{"formula": "InGa2N2As", "sg": "P3m1, trigonal", "case": "at 6 GPa", "xc": "DFT (r2SCAN)", "volume [Å3/atom]": 15.0}
{"formula": "Lu3ScAg4", "sg": "Im-3m, cubic", "xc": "DFT (PBE)", "total DOS at the Fermi energy [states/eV per atom]": 0.595}
{"formula": "BiI3", "case": "freestanding sheet", "xc": "HSE06+D3(BJ)", "CBM depth below vacuum [eV]": 3.94}
{"formula": "Y4CoO7", "sg": "P-1", "xc": "PBE+U", "largest single-site spin moment (m_max) [μ_B]": 2.580}
{"formula": "MgCdS2", "sg": "R-3m, rhombohedral", "case": "at 12 GPa", "xc": "DFT (PBE)", "theoretical band gap E_g [eV]": 1.50}
{"formula": "TiRuNiAl", "sg": "P4mm, tetragonal", "xc": "PET-OMat-S (machine-learned potential)", "formation enthalpy [eV per atom]": -0.66}
{"formula": "CoNi3B2", "sg": "Fmm2, orthorhombic", "case": "-2% uniaxial strain along [001]", "xc": "DFT (PBEsol)", "DOS within ~0.2 eV of E_F [states/eV per atom]": 0.696, "spin polarization near the Fermi level [%]": -14.52, "largest single-site spin moment (m_max) [μ_B]": 0.565, "E_strained − E_unstrained [meV/atom]": 4.100, "uniaxial stress (+ tensile, − compressive) [GPa]": -8.098}
{"formula": "BaTaAsO2", "sg": "P4/mmm", "xc": "HSEsol", "theoretical band gap E_g [eV]": 0.00}
{"formula": "ZrTe2", "sg": "P-3m1, trigonal", "case": "at 3 GPa", "xc": "hybrid DFT (HSE06)", "theoretical band gap E_g [eV]": 0.00}
{"formula": "LiAgClBr", "sg": "P4/mmm, tetragonal", "case": "-2.4% biaxial strain in the (100) plane", "xc": "PBE+D3", "remark": "without LO-TO splitting", "maximum zone-center phonon frequency (no LO-TO splitting) [cm^-1]": 178}
{"formula": "CdZnTe2", "sg": "R3m, rhombohedral", "case": "+1% biaxial strain in the (0001) plane", "xc": "DFT (PBE)", "lowest optical phonon frequency at Γ (imaginary shown as negative) [cm^-1]": 34.97}
{"formula": "InGa5S6", "sg": "Cm, monoclinic", "xc": "PET-MAD-S 1.6+D3(BJ) (machine-learned potential)", "lowest optical phonon frequency at Γ (imaginary shown as negative) [cm^-1]": 65.63}
{"formula": "orthorhombic NaOH", "xc": "DFT (PBE)", "remark": "doubtful", "hole effective mass m_h* harmonically averaged over directions [m₀]": 1.424}
{"formula": "SnO2", "sg": "P3221", "xc": "DFT (PBEsol)", "unit-cell edge length a [angstrom]": 5.226, "unit-cell parameter c [angstrom]": 6.257, "density [g/cc]": 5.072, "mean distance to the closest neighbouring atom [angstrom]": 1.957, "measured": "SnO2 (cassiterite, P42/mnm): density = 6.9 g/cm³ (specific gravity)"}
{"formula": "CsReSe4", "sg": "I41/amd, tetragonal", "xc": "DFT (r2SCAN)", "theoretical band gap E_g [eV]": 0.71}
{"formula": "SrAs2O6", "sg": "P-31m, trigonal", "xc": "vdW-DF", "volume [Å3/atom]": 13.7}
{"formula": "Fe4PtNi3", "sg": "Cmmm", "case": "-1% uniaxial strain along [010]", "xc": "DFT (PBE)", "distance from Pt to its farthest first-shell neighbor [angstrom]": 2.591, "mean strain normal to the load axis [%]": 0.338}
{"formula": "AuTe2I", "sg": "Pmma, orthorhombic", "case": "+1.5% shear strain between [010] and [100]", "xc": "r2SCAN+rVV10", "theoretical band gap E_g [eV]": 0.00}
{"formula": "InB3N2As2", "sg": "R3m, rhombohedral", "case": "at 12 GPa", "xc": "DFT (PBEsol)", "unit-cell edge length a [angstrom]": 3.174, "unit-cell parameter c [angstrom]": 31.42, "density [g/cc]": 5.907, "mean distance to the closest neighbouring atom [angstrom]": 1.739, "shortest center-to-vertex distance in the As coordination polyhedron [angstrom]": 1.966, "distance from As to its farthest first-shell neighbor [angstrom]": 2.007}
{"formula": "InGaAlP3", "sg": "Cm", "case": "-4.5% uniaxial strain along [010], other dimensions held", "xc": "DFT (PBE)", "theoretical band gap E_g [eV]": 1.16}
{"formula": "Ge4SSe2Te", "sg": "Pm, monoclinic", "case": "-2.25% uniaxial strain along [010], other dimensions held", "xc": "rev-vdW-DF2", "mean distance to the closest neighbouring atom [angstrom]": 2.559, "shortest center-to-vertex distance in the S coordination polyhedron [angstrom]": 2.442, "distance from S to its farthest first-shell neighbor [angstrom]": 2.502}
{"formula": "zinc-blende AlAs", "sg": "F-43m", "case": "at 4 GPa", "xc": "DFT (PBE)", "theoretical band gap E_g [eV]": 1.41, "measured": "AlAs (F-43m) at ambient pressure: band gap = 2.16 eV (298 K)"}
{"formula": "Ti2NbN3", "sg": "P-3m1, trigonal", "case": "-1.5% uniaxial strain along [0001]", "xc": "PET-OMat-S (machine-learned potential)", "volume [Å3/atom]": 10.0}
{"formula": "Hg4TeSe3", "sg": "P-43m, cubic", "xc": "DFT (r2SCAN)", "bulk elastic modulus [GPa]": 47}
{"formula": "TaZrSi2", "sg": "R-3m, rhombohedral", "xc": "DFT (PBEsol)", "total DOS at the Fermi energy [states/eV per atom]": 0.623, "mean carrier speed at the Fermi energy [10⁵ m/s]": 5.118}
{"formula": "Zn4VN4", "sg": "P-43m, cubic", "case": "at 10 GPa", "xc": "hybrid DFT (HSE06)", "largest single-site spin moment (m_max) [μ_B]": 1.135}
{"formula": "SnGeO4", "sg": "Cmmm", "case": "+0.75% uniaxial strain along [010]", "xc": "DFT (PBE)", "lowest optical phonon frequency at Γ (imaginary shown as negative) [cm^-1]": 121.5}
{"formula": "Au2CuIn3", "sg": "P-3m1, trigonal", "xc": "DFT (PBEsol)", "DOS within ~0.4 eV of E_F [states/eV per atom]": 0.417}
{"formula": "spinel CdCr2S4", "sg": "Fd-3m, cubic", "case": "+2.25% biaxial strain in the (001) plane, other dimensions held", "xc": "DFT (PBE)", "remark": "without LO-TO splitting", "maximum zone-center phonon frequency (no LO-TO splitting) [cm^-1]": 344, "measured": "unstrained CdCr2S4 (cubic spinel, Fd-3m): highest zone-centre phonon = 396 cm⁻¹ (single crystal, Raman scattering)"}
{"formula": "ScIn2AlO6", "sg": "R3", "case": "+2.4% biaxial strain in the (0001) plane, other dimensions held", "xc": "MACE-MPA-0+D3(BJ) (machine-learned potential)", "E_strained − E_unstrained [meV/atom]": 17.71, "mean biaxial stress (tension positive) [GPa]": 9.771}
{"formula": "Cr5Te8", "sg": "P-3m1, trigonal", "case": "at 0.5 GPa", "xc": "MACE-MPA-0 (machine-learned potential)", "volume [Å3/atom]": 25.6}
{"formula": "Li2MnSiO4", "sg": "Fmm2, orthorhombic", "xc": "DFT (PBEsol)", "effective mass of electrons [m₀]": 0.74}